{"compound": "ZnTe", "space_group": "P63mc", "measured": "ZnTe (F-43m): volume = 28.08 Å³/atom (diffraction)", "method": "Stillinger-Weber (force field)", "volume per atom [Å³ per atom]": 28}
{"compound": "V2STe2", "space_group": "P3m1", "system": "biaxially strained by -3.6% in the (0001) plane, cell otherwise fixed", "method": "PBE", "average nearest-neighbour interatomic distance [Å]": 2.464, "min. V–1NN distance [Å]": 2.125, "first-shell V bond distance (max.) [Å]": 2.690}
{"compound": "Co4Mn3Al", "space_group": "Im-3m", "method": "r²SCAN", "E_form [eV atom⁻¹]": -0.3}
{"compound": "NiCo4Si10", "space_group": "C2/m", "system": "+1.6% [001] uniaxial strain", "method": "GFN1-xTB (tight binding)", "E(ε) − E(0) [meV/atom]": 0.869, "uniaxial normal stress (compression negative) [GPa]": 1.170}